crystal  symmetry  experiment  theory  result
Mg2GeO4  Fd-3m  Mg2GeO4 (spinel, Fd-3m): optical gap 5.1 eV (film, spectroscopic ellipsometry)  HSE06  calculated E_g^dir 5.22 eV
Sr3Co2O6  C2/m  -  HSE06  calculated E_g^dir 2.83 eV; crystallographic density D_x 5.30 g cm⁻³; decomposition energy ΔE_d (compound minus competing phases) 13 meV/atom
TaRuSb  F-43m  -  r2SCAN+rVV10  calculated E_g^dir 2.17 eV
MgZn3O4  Pm-3m  Mg0.25Zn0.75O (alloy, wurtzite, P63mc): band gap 3.8 eV (film, 300 K, optical absorption)  HSE06  calculated E_g^dir 4.29 eV
AgAl5S8  F-43m  -  r2SCAN  calculated E_g^dir 1.96 eV
Bi2NiO6  P42/mnm  -  r2SCANh  calculated E_g^dir 0.47 eV; crystallographic density D_x 8.53 g cm⁻³; decomposition energy ΔE_d (compound minus competing phases) 37 meV/atom
Ba4Sr2Y3Sb3O18  P1  -  HSE06  calculated E_g^dir 5.66 eV
dolomite-type SrSn(BO3)2  R-3  -  HSE06  calculated E_g^dir 6.29 eV; calculated band gap including spin-orbit coupling 5.77 eV